Simulation summary

compound	symmetry	system	functional	remark	result	experiment
K2CoI4	P21	-	r2SCAN+U	-	density 3.64 g/cm³; energy above competing phases -23 meV/atom	-
Ba2MnTiO6	R-3m	-	r2SCAN+U	-	formation energy -2.96 eV per atom	-
CsVF3	P63/mmc	-	DFT-r2SCAN	-	largest atomic moment 2.16 μB; magnetisation 0.00 T; lead of parallel spins over the best other order -164 meV per magnetic atom	-
CuGaO3	C2/m	-	r2SCAN+rVV10	-	largest atomic moment 1.04 μB; magnetisation 0.00 T; lead of parallel spins over the best other order -15 meV per magnetic atom	-
MgMnS2	Imm2	-	a study of an altermagnet's splitting in HSE06 (with r2SCAN+rVV10's k-mesh correction)	from a coarse k-mesh	mean altermagnetic splitting in HSE06 0.141 eV	-
ScMg2Ni6B2P	R-3m	-	DFT-r2SCAN	-	formation energy -0.53 eV per atom	-
EuPdO2	P4/mmm	-	DFT-r2SCAN	-	density 8.82 g/cm³; energy above competing phases 196 meV/atom; cohesive energy 4.94 eV/atom; states at Fermi level 1.19 per eV per atom	-
Nb2Ir6B	Fm-3m	-	DFT-r2SCAN	-	formation energy -0.54 eV per atom	-
RuSb	Pnma	compare: mixture	BEEF-vdW	-	formation energy in BEEF-vdW -0.074 eV per atom; spread of the formation energy over BEEF-vdW's ensemble 0.139 eV per atom; spread of the energy above the mixture of its competing phases 54 meV per atom; share of the ensemble in which it lies below the mixture of its competing phases 13 %	-
gamma-aluminium oxyhydroxide	Cmc21	-	PBE0	-	volume 8.0 Å³ per atom	volume 8.16 Å³/atom (diffraction)
Cs2CrTiCl6	C2/m	-	r2SCAN+U	-	energy above competing phases 1 meV/atom	-
Cu2ZnSnSe4	I-42m	-	DFT-r2SCAN	-	magnetic moment 0.00 μB per atom	-
Li4CrV3O8	C2/m	-	r2SCAN+U	-	volume 8.9 Å³ per atom	-
Rb2AgIrBr6	Fm-3m	-	HSE06, on r2SCAN's cells	-	HSE06 gap's slope with pressure 1.9 meV per GPa	-
ReOCl4	I4	-	r2SCAN+rVV10	-	shear modulus 8 GPa; Young's modulus 20 GPa	-
LiBaAgS2	I-4m2	-	DFT-HSE06	-	computed band gap 2.27 eV	-
MnPtSi	Pnma	-	DFT-r2SCAN	-	bulk modulus 136 GPa	-
BaAg2TiSe4	P2/c	-	DFT-PBEsol	-	magnetic moment 0.00 μB per atom	-
Ag2ZnIn2S5	Cm	-	DFT-r2SCAN	-	mass that the first step gives off as S 3.8 %	-
Pt3Cu3Al2	Cmmm	-	the learned potential PET-MAD, at its own relaxed structure and not DFT's	-	volume by a learned potential 13.51 Å³ per atom; formation energy by a learned potential -0.624 eV per atom; energy above rivals by a learned potential 28 meV per atom	-
Fe6InAlH2	Fm-3m	-	DFT-r2SCAN	-	magnetic moment 1.51 μB per atom	-
TiCoH6	F-43m	-	DFT-r2SCAN	-	magnetic moment 0.00 μB per atom	-
NiPb3	Cmce	-	DFT-r2SCAN	-	magnetic moment 0.00 μB per atom	-
Ba3Ti3O6(BO3)2	P-62m	-	DFT-r2SCAN	-	magnetic moment 0.00 μB per atom	-